First-principles data

When Zr$_3$Co$_2$Cu (Cmmm, #65) is calculated with DFT (LDA) (remark: doubtful: it includes the strain energy of another functional's geometry), the formation energy per atom is -0.26 eV per atom. When Fe$_3$Al$_2$Si$_4$ (Cmcm, #63) is calculated with DFT-r2SCAN, the lattice constant a is 3.626 angstrom, the length of lattice vector b is 12.12 angstrom, the lattice constant c is 9.976 angstrom, the density ρ is 5.057 g/cm³ and the nearest-neighbor distance averaged over all atoms is 2.352 angstrom. As measured, it has a = 3.669, b = 12.385, c = 10.147 Å (293 K, diffraction, on the paper's own axes). We ran DFT (LDA) on wadsleyite (magnesium orthosilicate) (P = 20 GPa) and found that its calculated electronic band gap is 5.45 eV. Measurements on Mg2SiO4 (forsterite, Pnma) at ambient pressure find a band gap of 8.4 eV (single crystal). When V$_3$IrGaTe$_8$ (R3m, #160) is calculated with DFT-r2SCAN, the average DOS within approximately ±0.4 eV of the Fermi level is 0.575 states/eV per atom, the degree of spin polarisation around E$_F$ is 22.57 % and the maximum atom-resolved spin moment is 1.286 Bohr magnetons. We ran r2SCAN+D3(BJ) on Ti$_2$Cu$_3$ (P4/nmm, #129) and found that its average DOS within approximately ±0.2 eV of the Fermi level is 0.334 states/eV per atom, its degree of spin polarisation around E$_F$ is -2.25 % and its maximum atom-resolved spin moment is 0.350 Bohr magnetons. We ran MACE-MPA-0 (machine-learned potential) on AlTa$_2$W$_5$ (Pm, #6) and found that its lowest optical phonon frequency at Γ (imaginary shown as negative) is 103.4 cm-1. When Cr$_4$FeIr$_4$ (Imm2, #44) is calculated with DFT-r2SCAN, the formation energy per atom is 0.15 eV per atom. When Rb$_2$CaCl$_2$Br$_2$ (I4/mmm, #139) is calculated with SevenNet-l3i5 (machine-learned potential), the volume is 36.6 Å³/atom. We ran DFT (LDA) on YVNi4 (F-43m) (remark: not the ground state) and found that its net spin moment is 0.36 μB per atom. When Al$_5$N$_3$As$_2$ (I4/mmm, #139) is calculated with DFT-PBEsol, the formation energy per atom is -0.31 eV per atom. We ran DFT-r2SCAN on MoPd5Te (P4/mmm) and found that its volume is 17.2 Å³/atom. When ZrPdCuIn (P4$_2$/mmc, #131) is calculated with DFT-PBEsol, the average DOS within approximately ±0.4 eV of the Fermi level is 0.424 states/eV per atom.